First-principles data

Formula  Space group  System  Functional  Remark  Result  measured
AgYAs  P6̄m2  constrained to the YPdAs lattice  r2SCAN  -  electronic DOS in a window of about ±0.2 eV centered on the Fermi energy 0.500 states/eV per atom; mean carrier speed at the Fermi energy 4.676 10⁵ m/s; Drude ħω_p (rms average over x, y and z) 4.017 eV; Drude ħω_p (ab-plane component) 4.011 eV; ħω_p,c 4.030 eV; bulk resistivity × MFP, directional mean 15.34 10⁻¹⁶ Ω m²  -
RbAgAlF6  C2  on the lattice of RbAgGaF6  r2SCAN  -  mean NN distance 1.964 angstrom; mean distance between the aluminum site and the 6 closest atoms 1.826 angstrom  -
PbZnCu₂S₂Se₂  Fmm2  -  r2SCAN  -  mass density 5.803 g/cm3; mean NN distance 2.373 angstrom; unit cell dimension a 7.969 angstrom; b-axis lattice constant 7.991 angstrom; cell length c 11.18 angstrom; mean distance between the lead site and the 4 closest atoms 2.669 angstrom  -
MoW₂Ta₂  C2/m  -  PBEsol+DMFT  -  largest paramagnetic-state d-shell local moment at long times 0.000 μ_B; maximum short-time (τ = 0) d-shell moment 1.726 μ_B; quasiparticle mass enhancement 1.015  -
NiV₄  C2/m  (001) in-plane biaxial strain of +3%, no out-of-plane cell relaxation  PBEsol  -  softest optical mode frequency at q = 0 (negative if unstable) 115.6 cm-1  -
TaTi₅  P6̄2m  -  PET-OMat-S (machine-learned potential)  doubtful: the cell is unstable against strain in DFT  c11 114.4 GPa; c12 150.3 GPa; c13 95.46 GPa; c33 193.8 GPa; c44 21.91 GPa  -
Rh₂Cl₂IBr₃  P1  -  r2SCAN+D3(BJ)  -  ΔHf -0.8 eV per atom  -
Ga3AlPAs3  Pmm2  -1.5% uniaxial strain along [010]  r2SCAN  -  unit cell dimension a 3.976 angstrom; b-axis lattice constant 3.916 angstrom; cell length c 11.28 angstrom; mass density 4.648 g/cm3; mean NN distance 2.415 angstrom; shortest As nearest-neighbour distance 2.432 angstrom  -
Zr₂ScN₂  Immm  -  rSCAN  -  electronic DOS in a window of about ±0.2 eV centered on the Fermi energy 0.534 states/eV per atom  -
Nb₂CuSb₃  P4̄m2  -1.5% strain applied along the [001] axis  TM  -  cell volume per atom 19 Å3/atom  -
PbO₂  I4/m  -4.5% strain applied along the [110] axis  r2SCAN  -  calculated minimum direct energy gap 0.846 eV  -
AgZnCl₃  P3̄1m  -  PBEsol  without LO-TO splitting  ω_max(Γ) 270 cm-1  -
Mg₅S₃Se₂  I4̄m2  -  LDA  -  c33 67.93 GPa; c44 25.71 GPa; Poisson's ratio from the Hill-averaged bulk and shear moduli 0.356; longitudinal sound velocity vl (polycrystalline) 5.535 km s⁻¹; polycrystalline transverse sound velocity 2.619 km s⁻¹; Debye temperature from elastic constants 305.4 K  -
SnSi₃  P3m1  under biaxial strain of +0.75% in the (0001) plane  B1WC  doubtful  calculated energy band gap 0.7 eV  -
AlWO₄  P2₁/c  -  HSE06  -  cell volume per atom 10 Å3/atom  AlWO4 (C2/m): volume 9.78 Å³/atom (diffraction)
Sn₇Si  R3m  (112̄0) in-plane biaxial strain of +1.5%, no out-of-plane cell relaxation  PBEsol  -  electronic DOS in a window of about ±0.2 eV centered on the Fermi energy 0.091 states/eV per atom; strain energy per atom 4.742 meV atom⁻¹; avg. in-plane stress (+ = tension) 1.477 GPa  -